Simulation summary

an In2STe2(100) slab [Imm2, no. 44] (8.7 Å film) was studied in HSE12, where its computed VBM–CBM gap equals 2.56 eV. Within HSE06, GaSbO4 [C2/m, no. 12] is found to have a computed VBM–CBM gap of 3.30 eV. Mg2ZnCdTeSe3 [Cm] was studied in PBEsol0, where its computed VBM–CBM gap equals 2.49 eV. a half-Heusler ThRhSb(110) slab (9.4 Å film) was studied in HSE06, where its computed VBM–CBM gap equals 0.76 eV. Within HSE06, AuGaTe2 [I-42d, no. 122] is found to have a computed VBM–CBM gap of 0.27 eV. A (10-10) thin film of Ti4Ir3 (about 13 Å thick, with Nb for the outermost Ti) was studied in HSE06, where its computed VBM–CBM gap equals 0.00 eV. YScAgZn [F-43m] was studied in AM05, where its computed VBM–CBM gap equals 0.00 eV. Within HSE06, a HfCuZn(11-20) slab [P-6m2, no. 187] (10.7 Å film) is found to have a computed VBM–CBM gap of 0.00 eV. NiBr2 [P2_1/c, no. 14] was studied in HSE06, where its computed VBM–CBM gap equals 2.03 eV. Experiment gives NiBr2 (R-3m) a band gap of 3.5 eV (single crystal, 100 K, photoconductivity). Within PBEsol+DMFT, a Pd2Ni(001) slab [I4/mmm, no. 139] (5.4 Å film) is found to have a computed VBM–CBM gap of 0.00 eV. Bi2Se2ICl [Pmn2_1, no. 31] was studied in WC, where its computed VBM–CBM gap equals 1.39 eV. Within HSEsol, MgZn3SeTe3 [Pmm2, no. 25] is found to have a computed VBM–CBM gap of 2.19 eV. ScCl2Br [C2/m] was studied in HSE06+D3(BJ), where its computed VBM–CBM gap equals 4.59 eV. ScPdAuZn [F-43m, no. 216] was studied in HSE06, where its computed VBM–CBM gap equals 0.00 eV. Within PBEsol, Ca3Zn2Ga [P4/mmm, no. 123] is found to have a computed VBM–CBM gap of 0.00 eV. Mo8Ru [I4/mmm, no. 139] was studied in HSE06, where its computed VBM–CBM gap equals 0.00 eV. a RuNiCuAl2(100) slab [I4mm, no. 107] (8.9 Å film) was studied in HSE06, where its computed VBM–CBM gap equals 0.00 eV. Within r²SCAN+SOC, LaSmN2 [P4/mmm, no. 123] is found to have a computed VBM–CBM gap of 0.00 eV. a K3H2F(100) slab [Immm, no. 71] (5.8 Å film) was studied in HSE06, where its computed VBM–CBM gap equals 3.38 eV. γ-ZrH [P4_2/mmc, no. 131] was studied in LDA, where its computed VBM–CBM gap equals 0.00 eV. a Nb4Mo(110) slab [I4/m, no. 87] (5.1 Å film) was studied in HSE12, where its computed VBM–CBM gap equals 0.00 eV. Within revTPSS, Mg2ZnO3 [Cmc2_1, no. 36] is found to have a computed VBM–CBM gap of 2.55 eV. a double perovskite Sr2YSbO6(010) slab (8.8 Å film) was studied in SG4, where its computed VBM–CBM gap equals 2.40 eV. a Ti2CuH2(100) slab [I4/mmm, no. 139] (4.7 Å film) was studied in r2SCAN, where its computed VBM–CBM gap equals 0.00 eV.